Computed values

## GePb5C5Sn [Pmm2, no. 25]
DFT-PBEsol results
atomic volume: 19.9 Å³ per atom

## Pb4Se3Te [Cm]
MACE-MPA-0 (machine-learned potential) results
remark: doubtful: the cells may differ in a second way, such as a distortion that only some of them made, so their differences needn't come from the stated change
atomic volume: 31.8 Å³ per atom

## Sr2Ca2AsBiO [I4mm, no. 107], ε_biax = +3% in the (110) plane
PET-OMat-S+D3(BJ) (machine-learned potential) results
atomic volume: 27.5 Å³ per atom

## Ti7FeN2 [Fm-3m, no. 225]
rMS-RPBEl results
remark: not the ground state
atomic volume: 14.1 Å³ per atom

## ordered CsCaAs0.25P0.25Sb0.5 [Aem2, no. 39], under 4.5 GPa pressure
PET-OMAD-S (machine-learned potential) results
atomic volume: 32.5 Å³ per atom

## SrSnO3 [Imma, no. 74], ε_biax = +2% in the (100) plane
DFT-r2SCAN results
atomic volume: 13.7 Å³ per atom
expt.: unstrained SrSnO3 (Pnma): volume = 13.07 Å³/atom (diffraction)

## Pb3GeO8 [P2, no. 3], ε_biax = -4.5% in the (001) plane
PET-OMat-S (machine-learned potential) results
atomic volume: 12.5 Å³ per atom

## W2Ru2Cu3Ni [Cmmm]
DFT-r2SCAN results
atomic volume: 13.0 Å³ per atom

## ScPt2Ga7 [I4/mmm, no. 139], ε_biax = +1.2% in the (110) plane
DFT-r2SCAN results
atomic volume: 17.5 Å³ per atom

## MgRuIn [Amm2], -1.2% biaxial strain in the (001) plane
PET-MAD-S 1.6 (machine-learned potential) results
atomic volume: 16.8 Å³ per atom

## ZrCo5 [F-43m, no. 216]
optB86b-vdW results
atomic volume: 12.3 Å³ per atom

## PtCu4In [P-6m2, no. 187]
MACE-MPA-0 (machine-learned potential) results
atomic volume: 14.5 Å³ per atom

## Ta3NbO10 [P1], -3% uniaxial strain along [100]
DFT-PBEsol results
atomic volume: 11.8 Å³ per atom

## ordered Mo0.5W0.5SiC2 [P3m1, no. 156]
PET-OMAD-S (machine-learned potential) results
atomic volume: 11.5 Å³ per atom

## HfNiGa [P-62m, no. 189], ε_biax = +3% in the (0001) plane
DFT-r2SCAN results
atomic volume: 15.5 Å³ per atom

## C6Br4O6Ru2 [C2/m, no. 12], under 2 GPa pressure
rVV10 results
atomic volume: 17.5 Å³ per atom

## ZrAu4 [I4/m, no. 87], ε_biax = -1% in the (001) plane
EAM (force field) results
atomic volume: 18.8 Å³ per atom

## YZnAl [P63/mmc]
SG4 results
atomic volume: 20.1 Å³ per atom

## Na2IrF6 [P-31m, no. 162], under 2.5 GPa pressure
DFT-r2SCAN results
atomic volume: 12.6 Å³ per atom

## Ta4InC2As [P-6m2, no. 187]
DFT-HSE06 results
atomic volume: 14.8 Å³ per atom

## Hf4Ru3Zn [P4/mmm, no. 123]
MACE-MPA-0 (machine-learned potential) results
atomic volume: 17.3 Å³ per atom

## ZrMn2Zn3 [P4/mmm, no. 123], ε_biax = -1% in the (001) plane
DFT-r2SCAN results
atomic volume: 15.5 Å³ per atom

## WMo3S2Te6 [Imm2], +1% biaxial strain in the (010) plane
rev-vdW-DF2 results
atomic volume: 24.1 Å³ per atom

## Ba2YAgO4 [P4/mmm]
rSCAN results
atomic volume: 20.1 Å³ per atom